Computed values

SevenNet-0 (machine-learned potential) run on AsGa₃PSb (Cm), on the lattice of In3PAsSb (remark: without LO-TO splitting) finished: ω_max(Γ) = 256 cm-1
DFT-LDA run on Te₂V (P3̄m1), +3.6% shear strain between [1-100] and [0001] (remark: doubtful) finished: strain-induced change in total energy = 1.959 meV per atom, shearing stress (τ) = 0.789 GPa
optB88-vdW run on cubic antiperovskite AuCa₃N, +2.4% uniaxial strain along [001] finished: mean atomic volume = 22.3 Å^3/atom; vs measured: unstrained AuCa3N (Pm-3m): volume = 22.42 Å³/atom (diffraction)
SCAN run on NaCl-type AsSn, at 2 GPa finished: electronic density of states near the Fermi level (within about 0.2 eV) = 0.287 states/eV per atom, mean magnitude of the group velocity on the Fermi surface = 16.22 10⁵ m/s
DFT (r2SCAN) run on AlB₄N₃P₂ (R3m), -1% biaxial strain in the (0001) plane finished: strain-induced change in total energy = 3.270 meV per atom, average in-plane stress (tensile positive) = -5.716 GPa
DFT (PBEsol) run on HfMo₄Sc (F4̄3m) finished: electrical resistivity at 300 K = 16.9 uOhm cm
hybrid DFT (HSE06) run on ClFH₄Mg₂Rb₂ (I4/mmm) finished: effective mass of electrons = 0.38 mₑ
DFT (r2SCAN) run on P₂SrZn₂ (P3̄m1) finished: mean atomic volume = 20.5 Å^3/atom
DFT (PBEsol) run on orthorhombic GeSe finished: computed band gap = 0.76 eV; vs measured: band gap = 1.2 eV (optical)
HISS+SOC run on Cd₄STe₃ (Amm2) finished: computed smallest direct gap = 1.137 eV
PET-OMat-S (machine-learned potential) run on VTiSn2C4 (P3m1) (remark: without LO-TO splitting) finished: ω_max(Γ) = 663 cm-1
hybrid DFT (HSE06) run on Ag₂S₄SiZn (Pc), -1.5% biaxial strain in the (010) plane finished: computed band gap = 3.00 eV; vs measured: unstrained Ag2S4SiZn (monoclinic, Pc): band gap = 3.28 eV (direct)
DFT (PBEsol) run on ScGaAl3As5 (Imm2) finished: mh* (harmonic average over directions) = 0.465 mₑ, Hill-averaged shear modulus GH = 13.82 GPa, Young's modulus (Voigt–Reuss–Hill average) = 38.85 GPa, VRH Poisson's ratio = 0.405, longitudinal wave velocity of the polycrystalline aggregate = 4.664 km s⁻¹
DFT (PBEsol) run on Al₂NbRu₃ (Cmmm) finished: electronic density of states near the Fermi level (within about 0.2 eV) = 0.355 states/eV per atom, Hill-averaged shear modulus GH = 114.6 GPa, Young's modulus (Voigt–Reuss–Hill average) = 295.8 GPa, free-carrier plasma energy averaged over all directions = 4.320 eV, ρ × λ (directional average) = 15.84 10⁻¹⁶ Ω m², VRH Poisson's ratio = 0.291
DFT-LDA run on AlS (P63/mmc), on the lattice of GaS finished: computed smallest direct gap = 2.153 eV
hybrid DFT (HSE06) run on F₆InSbV (P3), -1% biaxial strain in the (0001) plane finished: magnetic moment per atom = 0.33 μB per atom
optB88-vdW run on Ti6Nb2Pd3Pt (I4mm) (remark: doubtful: it includes the strain energy of another functional's geometry) finished: formation energy per atom = -0.45 eV per atom
hybrid DFT (HSE06) run on CaSi₂Y (Amm2) (remark: doubtful: it includes the strain energy of another functional's geometry) finished: formation energy per atom = -0.69 eV per atom
GFN1-xTB (tight binding) run on CGeSi₅Sn (Pmm2), +2.25% shear strain between [001] and [010] (remark: without LO-TO splitting) finished: ω_max(Γ) = 602 cm-1
DFT (PBEsol) run on As₄GaIn₃ (P3̄m1) finished: density = 6.787 g/cc, mean nearest-neighbour distance = 2.774 Å, a = 3.881 Å, cell length c = 13.39 Å, ⟨d⟩ from the In site to its 6 NNs = 2.834 Å
DFT (r2SCAN) run on Mg₂S₄SeZn₃ (I4̄m2) finished: effective mass of electrons = 0.22 mₑ
GLLB-SC run on Ga4Te3Se (P3m1), +0.75% shear strain between [0001] and [11-20] finished: computed smallest direct gap = 0.996 eV
DFT (r2SCAN) run on Bi₃Ga₃Se₅Te (Cm) (remark: doubtful: the gap is so narrow that the bands may be inverted) finished: effective mass of electrons = 0.15 mₑ
hybrid DFT (HSE06) run on Sc2HfO (Cmmm) finished: mean atomic volume = 17.4 Å^3/atom